Computed values

Al3PAs2 (space group P3m1) by GFN1-xTB (tight binding) => lowest optical phonon at the zone centre (negative if imaginary) 45.47 cm⁻¹
Sr<sub>2</sub>TiNbO<sub>6</sub> (space group I4/m, no. 87) by PBEsol => density of states within about 0.2 eV of the Fermi level 0.221 states/eV per atom
BaSrMn<sub>2</sub>O<sub>6</sub> (space group P-6m2, no. 187), +1.2% uniaxial strain along [1-100] by r²SCAN (remark: not the ground state) => volume 13.2 Å³ per atom
WSTe, atomically thin sheet by PBEsol => mean electron effective mass 0.60 electron masses
WMo<sub>3</sub>N<sub>4</sub> (space group C2/m, no. 12), +3% uniaxial strain along [010] by r²SCAN => longest distance from N to its first shell of neighbours 2.220 Å, mean transverse strain -0.718 %
Al4PAs2Sb (space group Cm) by PBE => formation energy -0.41 eV per atom
Ge<sub>4</sub>NH<sub>4</sub>I, atomically thin sheet by PBEsol (remark: doubtful) => electron affinity 3.37 eV
Al2PAs (space group R-3m) by SevenNet-l3i5 (machine-learned potential) => shear modulus (Hill average) 38.33 GPa, Young's modulus (Hill average) 100.7 GPa, elastic constant C11 133.1 GPa, elastic constant C12 58.04 GPa, elastic constant C13 72.89 GPa, elastic constant C33 141.8 GPa
Sr<sub>2</sub>NiNbO<sub>6</sub> (space group Fm-3m, no. 225) by r²SCAN => largest spin moment on one atom 1.080 μB
Sc2Sb2S3Te3 (space group Cm) by PET-OMat-S+D3(BJ) (machine-learned potential) (remark: without LO-TO splitting) => highest zone-center phonon frequency 297 cm⁻¹
PtNiGe<sub>2</sub> (space group Pmn2<sub>1</sub>, no. 31) by PBE => density of states at the Fermi level 0.323 states/eV per atom
ScInAlN<sub>3</sub> (space group P3m1, no. 156), -2.25% biaxial strain in the (10-10) plane, other dimensions held by PBE => mean electron effective mass 0.53 electron masses
magnesium sulfide (space group P6<sub>3</sub>mc, no. 186), -0.75% biaxial strain in the (11-20) plane by PBEsol => lowest optical phonon at the zone centre (negative if imaginary) 58.69 cm⁻¹, mean electronic relative permittivity 4.147, long-wavelength refractive index (mean over directions) 2.036 [observed: unstrained MgS (halite structure, Fm-3m): refractive index = 2.27 (at 589 nm); unstrained MgS (rock-salt, Fm-3m): electronic permittivity = 5.11]
1T-vanadium disulfide, on the lattice of VSe2 by LDA (remark: doubtful) => net magnetic moment 0.01 μB per atom
AlB5N6 (space group P31m) by r²SCAN => theoretical band gap 5.71 eV
TaOS (space group Cmmm, no. 65) by PET-OMat-S (machine-learned potential) => volume 15.6 Å³ per atom
EuSnN<sub>2</sub> (space group P3m1, no. 156), +0.8% biaxial strain in the (0001) plane by r²SCAN (remark: doubtful) => spin polarisation near the Fermi level 82.06 %
rubidium cadmium fluoride (space group Pm-3m, no. 221) by PBEsol => theoretical band gap 3.09 eV
TlIn<sub>3</sub>SbBi<sub>3</sub> (space group Amm2, no. 38), +3% biaxial strain in the (001) plane by MACE-MPA-0 (machine-learned potential) => energy relative to the unstrained cell 6.207 meV/atom, mean in-plane stress, positive in tension 1.087 GPa
RbTe<sub>2</sub>O<sub>6</sub> (space group Fd-3m, no. 227) by PBE => formation energy -1.13 eV per atom
LaCrGe<sub>3</sub> (space group P6<sub>3</sub>/mmc, no. 194), -3% biaxial strain in the (10-10) plane by PET-OMat-S (machine-learned potential) => volume 18.5 Å³ per atom [observed: unstrained LaCrGe3 (P63/mmc): volume = 19.20 Å³/atom (295 K, diffraction)]
In3Ga2AlN6 (space group Cm), -0.5% uniaxial strain along [001] by GFN1-xTB (tight binding) => energy relative to the unstrained cell 0.100 meV/atom, uniaxial stress, positive in tension -0.418 GPa
BaCaSn<sub>2</sub>O<sub>6</sub> (space group Pm, no. 6) by LDA => volume 13.4 Å³ per atom
Ga<sub>5</sub>AlSb<sub>6</sub> (space group Cm, no. 8) by PBE => volume 30.1 Å³ per atom